Calculated properties

SnSe (Pnma); HSE06+D3; volume 25 A^3/atom; vs expt.: SnSe (Fm-3m): volume 27.27 Å³/atom (diffraction)
CsK2BP2 (I4/mmm); r2SCAN+rVV10; volume 34 A^3/atom